We ran DFT (r2SCAN) on a (001) slab of PbP (Pmma) and found that its work function is 3.75 eV.
When ThAsH (P-6m2) is calculated with DFT (r2SCAN), the formation energy is -1.26 eV per atom.
When Na3SnBi2 (Pmma) is calculated with r2SCAN+rVV10, the shear modulus is 17 GPa and the Young's modulus is 44 GPa.
When Dy2Zn17 (R-3m) is calculated with DFT (r2SCAN), the phonon-limited resistivity at 300 K along the best direction is 15.51 μΩ cm.
When Cs2LiVO4 (I-4) is calculated with DFT (r2SCAN), the volume is 18.0 Å³ per atom. As measured, Cs2LiVO4 (Cmc21) has a volume of 19.02 Å³/atom (diffraction).
When MgAl2Zr7N11 (Cm) is calculated with DFT (PBEsol), the density is 5.69 g/cm³, the energy above competing phases is 61 meV/atom and the states at Fermi level is 0.19 per eV per atom.
When BeAl2HfN4 (Pc) is calculated with r2SCAN, from the elastic constants, the longitudinal sound speed of a polycrystal is 7.16 km/s, the shear sound speed of a polycrystal is 3.85 km/s and the Debye temperature from the elastic constants is 577 K.
We ran r2SCAN+U+rVV10 on R-phase bismuth ferrite and found that its magnetic moment is 0.00 μB per atom. In experiments on BiFeO3 (perovskite), the saturation moment per atom is 0.01 μB (in a saturating field, 5 K, weak ferromagnetism of canted antiferromagnet, epitaxial film, SQUID magnetometry).
When ZnSi7P2 (P-4m2) is calculated with hybrid DFT (HSE06), the calculated least direct gap is 0.87 eV, the density is 2.73 g/cm³ and the energy above competing phases is 29 meV/atom.
When Ta3Re (P4/mmm) (spin-orbit: if heavy) is calculated with Ziman's formula (on r2SCAN's electron-phonon coupling, with PBEsol's spin-orbit correction), the rise of the phonon-limited resistivity with temperature at 300 K in r2SCAN, with any correction for spin-orbit coupling is 0.358 % per K.
When PdGeS (P2_13) (temperature: 600, bands: hse06, carriers: holes, doping: 19) is calculated with strained cells' levels (r2SCAN, without spin-orbit coupling), the holes' deformation potential is 2.1 eV.
When the (112) surface of NO2F (Cmcm) is calculated with r2SCAN+rVV10, the surface energy is 0.13 J/m².
We ran Boltzmann equation in r2SCAN+rVV10 on MgAs2Te2Se2 (Pnma) and found that its share of the lattice thermal conductivity that is tunnelling between modes at 300 K by the Boltzmann equation in r2SCAN is 7.43 %, its ratio of the best direction's lattice thermal conductivity to the worst's at 300 K by the Boltzmann equation in r2SCAN is 6.10, its lattice thermal conductivity in its worst direction at 300 K by the Boltzmann equation in r2SCAN is 0.56 W/(m K), its mean width of the phonons, as a share of their frequency, at 300 K by the Boltzmann equation in r2SCAN is 2.50 % and its mean lattice thermal conductivity at 300 K by the Boltzmann equation in r2SCAN is 1.57 W/(m K).
We ran DFT (r2SCAN) on Heusler Ru2TiAl and found that its bulk modulus is 226 GPa.
When the (320) surface of MgAlSbTe (Pna21) is calculated with DFT (r2SCAN), the surface energy is 0.37 J/m².
We ran anisotropic Eliashberg theory in r2SCAN on Mg2CdB2 (R-3m) (spin-orbit: if heavy) and found that its superconducting temperature by anisotropic Eliashberg theory in r2SCAN, with any correction for spin-orbit coupling is 14.7 K.